We ran rev-vdW-DF2 on Nb$_{3}$WTe$_{2}$S$_{6}$ (space group No. 44) and found that its D$_{calc}$ is 6.02 g cm⁻³, its signed distance to the hull of all other phases (positive above) is 82 meV atom⁻¹ and its DOS at the Fermi level is 0.61 per eV per atom.
We ran r2SCAN meta-GGA on rock-salt ScSe (space group Fm-3m) and found that its bulk resistivity at room temperature is 55.8 uOhm cm.
When Sm$_{3}$Co$_{6}$Sn$_{5}$ (space group No. 71) is calculated with DFT (PBEsol), the volume per atom is 18.0 Å3/atom.
When SrCu(SO3)2 (space group C2/c) is calculated with r2SCAN+U (remark: without scattering by spins), the lattice thermal conductivity along the a axis at 300 K from the Boltzmann transport equation with r2SCAN+U is 2.05 W/m-K, the lattice thermal conductivity along the b axis at 300 K (BTE, r2SCAN+U) is 2.98 W/m-K, the phonon thermal conductivity in the c direction at 300 K from the BTE with r2SCAN+U force constants is 2.76 W/m-K, the r2SCAN+U Boltzmann-transport lattice thermal conductivity κ$_{l}$ along the highest-κ direction at 300 K is 3.24 W/m-K and the directionally averaged isotopically pure lattice thermal conductivity κ$_{lat}$ at 300 K from the Boltzmann transport equation with r²SCAN+U is 2.57 W/m-K.
When Li$_{2}$CaHfF$_{8}$ (space group No. 82) is calculated with r2SCAN+rVV10, the bulk modulus K is 86 GPa.
We ran revTPSS on LaFeB (space group No. 129) and found that its D$_{calc}$ is 6.35 g cm⁻³ and its DOS at the Fermi level is 1.04 per eV per atom.
When the (112) face of gamma-nitrogen is calculated with r2SCAN+rVV10, the E$_{surf}$ is 0.05 J m-2.
We ran strained cells' stresses (r2SCAN+rVV10) on ZnInAsTe (space group No. 160) (temperature: 600, carriers: holes, doping: 19) and found that its longitudinal (P-wave) modulus fed into AMSET is 90 GPa.
When KCdZn$_{2}$(BO$_{3}$)$_{2}$F (space group No. 163) is calculated with r2SCAN+rVV10, the volume per atom is 12.5 Å3/atom. Experiment gives KCdZn2(BO3)2F (P-31c) a volume of 12.81 Å³/atom (295 K, diffraction).
We ran isotropic Eliashberg theory in r2SCAN on In4AsSe3 (space group I4/mmm) and found that its isotropic Migdal–Eliashberg critical temperature is 3.5 K.
We ran r2SCAN meta-GGA on the (310) face of Pd$_{6}$Si (space group No. 63) and found that its E$_{surf}$ is 1.53 J m-2.
When Ba$_{4}$Zr$_{3}$S$_{10}$ (space group No. 139) is calculated with r2SCAN+rVV10, the shear modulus μ is 36 GPa and the Young's modulus is 93 GPa.
We ran phonons at Γ and the response to a field (r2SCAN+rVV10) on CuPt-ordered GaAlAs2 (space group R3m) and found that its relative permittivity ε$_{r}$ (static, AMSET input) is 11.7 and its effective POP energy is 41 meV.
When the (111) face of KNa$_{2}$Sb (space group No. 225) is calculated with r2SCAN+rVV10 (remark: may be polar), the E$_{surf}$ is 0.55 J m-2.
We ran an independent-particle absorption spectrum (r2SCAN, shifted to HSE06's gap) on CuGaSeS (space group No. 24) and found that its independent-particle birefringence Δn in the long-wavelength limit is 0.014, its difference in optical absorption threshold between polarizations is 0.17 eV, its zero-frequency IPA refractive index n(0) is 2.71, its high-frequency dielectric constant ε$_{∞}$ in the independent-particle approximation is 7.33 and its theoretical absorption onset relative to the band gap is 0.09 eV.
We ran r2SCAN meta-GGA on YBi$_{3}$O$_{6}$ (space group No. 148) and found that its magnetization M is 0.00 μB/atom.